Computed values

the Ta-Ru-Rh-Co compound TaRuRhCo (Pmmm, orthorhombic) was studied in PET-OMat-S (machine-learned potential), where its B0 equals 245 GPa. Within r2SCAN+rVV10, zinc-blende GaN (F-43m) (at 1.5 GPa) is found to have a volume of 11.2 Å³/atom. In the lab, GaN (P63mc) at ambient pressure shows a volume of 11.52 Å³/atom (diffraction). ordered AlAs₀.₅Sb₀.₅ (R3m, rhombohedral) ((0001) in-plane biaxial strain of +1%) was studied in r2SCAN+rVV10, where its computed smallest direct gap equals 0.822 eV. Within PET-OMat-S (machine-learned potential), PbMg2Se3 (P-3m1) is found to have an E_form of -0.98 eV per atom.